According to HSE06 hybrid DFT, K₂SnAs₂S₆ (P-3) has a calculated smallest direct band-gap energy Eg,dir of 2.22 eV, a calculated band gap in the presence of spin-orbit coupling of 1.93 eV and a calculated SOC-corrected minimum direct gap of 2.22 eV. When it is measured, the band gap is 1.89 eV (powder, diffuse reflectance).

According to HSE06 hybrid DFT, Mn4Te3Se (P-6m2) has a calculated smallest direct band-gap energy Eg,dir of 1.87 eV and a calculated band gap in the presence of spin-orbit coupling of 1.22 eV.

According to HSE06 hybrid DFT, SrAg2PdCl6 (P1) has a calculated smallest direct band-gap energy Eg,dir of 2.54 eV and a calculated band gap in the presence of spin-orbit coupling of 2.44 eV.

According to r2SCAN+U+rVV10, HfTiCl₆ (P-31c) has a calculated smallest direct band-gap energy Eg,dir of 1.52 eV and a calculated band gap in the presence of spin-orbit coupling of 1.48 eV.

According to HSE06 hybrid DFT, Rb₂UI₂Cl₄ (I4/mmm) has a calculated smallest direct band-gap energy Eg,dir of 3.15 eV.

At the HSE06 hybrid DFT level, C₁₆H₁₂O₅ (P-1) shows a calculated smallest direct band-gap energy Eg,dir of 2.37 eV and a calculated band gap in the presence of spin-orbit coupling of 2.37 eV.

According to HSE06 hybrid DFT, YInTeS (R3m) has a calculated smallest direct band-gap energy Eg,dir of 2.35 eV, a calculated band gap in the presence of spin-orbit coupling of 1.23 eV and a calculated SOC-corrected minimum direct gap of 2.28 eV.

According to HSE06 hybrid DFT, Fr₂RbCmCl₆ (Fm-3m) has a calculated smallest direct band-gap energy Eg,dir of 5.70 eV and a calculated band gap in the presence of spin-orbit coupling of 5.16 eV.